Computed values

According to SCAN, BeZnSeTe (Pmm2, orthorhombic) (under uniaxial strain of +2.4% in the [001] direction) has a strain-induced change in total energy of 2.559 meV/atom and a uniaxial stress (tension positive) of 1.695 GPa. According to r2SCAN, Ba2Mg4Se5S (C2) has a formation energy from the elements of -1.77 eV atom⁻¹. Experiment gives GaSe (P-6m2) a thermal conductivity of 16.2 W/(m K) (single crystal, in the basal plane, 300 K, read from curves of Guseinov & Rasulov 1966) and a thermal conductivity of 2 W/(m K) (single crystal, along c, 300 K, read from curves of Guseinov & Rasulov 1966). Experiment gives GaSe (phase not stated) a thermal conductivity of 9 W/(m K) (in the basal plane). According to r2SCAN+D3(BJ), 3R-gallium selenide has a softest optical mode frequency at q = 0 (negative if unstable) of 59.77 cm⁻¹, a lattice thermal conductivity (κxx + κyy + κzz)/3 at 300 K of 18.07 W m-1 K-1, a lattice thermal conductivity perpendicular to the c axis at 300 K of 26.27 W m-1 K-1, a c-axis phonon thermal conductivity κph at T = 300 K of 1.662 W m-1 K-1 and a mean phonon thermal conductivity κph at 300 K, excluding phonon-isotope scattering of 19.01 W m-1 K-1. According to PBEsol, Sc3Se2Te2 (C2/m, monoclinic) (remark: without LO-TO splitting) has a highest Γ-point phonon frequency of 262 cm⁻¹. At the HSE06 level, CdPtSn2O6 (Cmmm, orthorhombic) (at 3 GPa) shows a V/N of 12.3 Å3/atom. According to r2SCAN, beryllium peroxide (Pa-3, cubic) has a conduction-band effective mass of 1.71 m_e. At the TASK level, zinc indium selenide (P-42m, tetragonal) shows a reciprocal of the direction-averaged inverse hole effective mass of 0.428 m_e. According to r2SCAN, Ga5P2As2Sb (I-4m2) (on the lattice of In5P2As2Sb) has a ⟨dNN⟩ of 2.627 angstrom and a ⟨dNN⟩ (Ga site, 4-fold coordination) of 2.650 angstrom.